First-principles data

PBE+D3(BJ) run on BiAlO₃ (#99) finished: density = 7.988 g/cm3, mean distance to the closest neighbouring atom = 1.937 Å, a-axis length = 3.640 Å, c-axis length = 4.455 Å, closest interatomic contact involving bismuth = 2.346 Å [experimental value: BiAlO3 (perovskite, R3c): density = 8.201 g/cm³ (from unit-cell volume)]
PET-OMat-S (machine-learned potential) run on BiRuO3 (R3c) finished: Voigt–Reuss–Hill shear modulus = 54.12 GPa, E_Hill = 144.3 GPa, c11 = 267.3 GPa, c12 = 173.0 GPa, c13 = 102.9 GPa, c33 = 137.9 GPa
DFT-PBEsol run on Ba₂TaSnO₆ (#123) finished: a-axis length = 4.148 Å, c-axis length = 8.430 Å, density = 7.673 g/cm3, mean distance to the closest neighbouring atom = 2.209 Å, shortest Ta nearest-neighbour distance = 1.955 Å, first-shell Ta bond distance (max.) = 2.074 Å
DFT-PBE run on Ga4Al2P5As (Cm), +2% biaxial strain in the (001) plane finished: average electron effective mass = 0.28 mₑ
HSE06@PBE run on AgLiNb₂O₆ (#146) finished: computed band gap Eg = 4.28 eV
DFT-PBE run on BeFeNi₂ (#123), +0.75% biaxial strain in the (001) plane finished: a-axis length = 2.546 Å, c-axis length = 6.261 Å, density = 7.457 g/cm3, mean distance to the closest neighbouring atom = 2.324 Å, shortest Fe nearest-neighbour distance = 2.523 Å, first-shell Fe bond distance (max.) = 2.546 Å
optB86b-vdW run on ordered Sn₀.₂₅Ge₀.₁₂₅Si₀.₆₂₅ (#6) finished: computed band gap Eg = 0.26 eV
PET-OMAD-S (machine-learned potential) run on SnSi3C2Ge2 (Pmm2) (remark: doubtful: it relaxed to a cell whose proportions differ from the given one's by over 8%) finished: B0 = 107 GPa
PET-OMAD-S (machine-learned potential) run on TiNbAlC (#164), +3.6% uniaxial strain along [0001], other dimensions held finished: strain energy = 14.11 meV/atom, uniaxial stress (tension positive) = 8.714 GPa
DFT-PBE run on Na2TaNbO6 (R3) finished: computed band gap Eg = 2.69 eV
PBEsol+D3 run on ZnSiO₃ (#44), -2% biaxial strain in the (010) plane finished: average electron effective mass = 0.36 mₑ
GLLB-SC run on ScGe2SbS5 (P3m1) finished: mh* (harmonic average over directions) = 0.724 mₑ
DFT-PBEsol run on Sr₃NAs (#62) finished: mh* (harmonic average over directions) = 0.420 mₑ
WC run on Mn₃AuZn₂ (#65), +1.6% uniaxial strain along [001] finished: density of states within about 0.2 eV of the Fermi energy = 0.867 states/eV per atom, spin polarisation of the electronic states near the Fermi level = -53.98 %, highest spin magnetic moment among all atomic sites = 3.233 μ_B
DFT-PBEsol run on TaNb₂N₃ (#38), -0.75% uniaxial strain along [100] finished: a-axis length = 2.841 Å, lattice constant b = 2.935 Å, c-axis length = 15.25 Å, density = 10.68 g/cm3, mean distance to the closest neighbouring atom = 2.205 Å, shortest N nearest-neighbour distance = 2.196 Å
DFT-PBEsol run on ordered Sn₁.₅Ge₁.₅N₄ (#146) finished: mean atomic volume = 13.0 Å³ per atom
PET-MAD-S 1.6 (machine-learned potential) run on WN (P63mc) (remark: without LO-TO splitting) finished: maximum zone-center phonon frequency (no LO-TO splitting) = 707 1/cm
DFT-PBEsol run on antiperovskite Ti₃AlN, +3% uniaxial strain along [110] (remark: doubtful) finished: strain energy = 3.866 meV/atom
HSEsol run on Sn₃Zn₂S₅ (#139) finished: computed band gap Eg = 0.00 eV
PET-OMAD-S (machine-learned potential) run on HfZr3O8 (P-4m2), -4.5% biaxial strain in the (001) plane finished: mean atomic volume = 10.3 Å³ per atom
DFT-PBEsol run on Fe7Co4Ni3 (P4/mmm), -1.5% uniaxial strain along [001] finished: a-axis length = 2.873 Å, c-axis length = 18.62 Å, density = 8.675 g/cm3, mean distance to the closest neighbouring atom = 2.425 Å, shortest Ni nearest-neighbour distance = 2.427 Å, first-shell Ni bond distance (max.) = 2.873 Å
DFT-PBE run on PbCaZr2O6 (I-42m) (remark: doubtful) finished: average electron effective mass = 0.51 mₑ
DFT-PBEsol run on ordered W₀.₂₅Mo₀.₇₅ (#51), +3.6% uniaxial strain along [001], other dimensions held finished: mean distance to the closest neighbouring atom = 2.716 Å, shortest W nearest-neighbour distance = 2.716 Å, first-shell W bond distance (max.) = 2.782 Å
PET-OMat-S (machine-learned potential) run on LiMg₂ (#164) finished: Voigt–Reuss–Hill shear modulus = 15.52 GPa, E_Hill = 38.76 GPa, c11 = 49.94 GPa, c12 = 21.74 GPa, c13 = 9.13 GPa, c33 = 51.98 GPa
PET-OMat-S (machine-learned potential) run on PbGe₂Te₂Se (#1) finished: mean atomic volume = 30.0 Å³ per atom
WC run on MnMoN₂ (#187) (remark: not the ground state; doubtful: it includes the strain energy of another functional's geometry) finished: formation enthalpy = -0.40 eV/atom
DFT-PBE run on Ti₂CN (#12), C2/m order finished: density of states within about 0.4 eV of the Fermi energy = 0.312 states/eV per atom
GLLB-SC run on 2H-SiC, -1% uniaxial strain along [0001] finished: computed band gap Eg = 3.94 eV [experimental value: unstrained SiC (2H, P63mc): band gap = 3.33 eV]
rev-vdW-DF2 run on ScB7N8 (Imm2) finished: density of states within about 0.4 eV of the Fermi energy = 0.110 states/eV per atom
DFT (LDA) run on AuZn (P63/mmc) finished: mean atomic volume = 17.4 Å³ per atom [experimental value: AuZn (Pm-3m): volume = 16.23 Å³/atom (diffraction)]
DFT-PBEsol run on alpha-AlPO₄ finished: formation enthalpy = -2.73 eV/atom [experimental value: formation enthalpy = -1734 kJ/mol (298.15 K, HF solution calorimetry of Juza et al.)]
MACE-MPA-0 (machine-learned potential) run on Au₅Ga (#155), +2% biaxial strain in the (11-20) plane finished: mean atomic volume = 18.0 Å³ per atom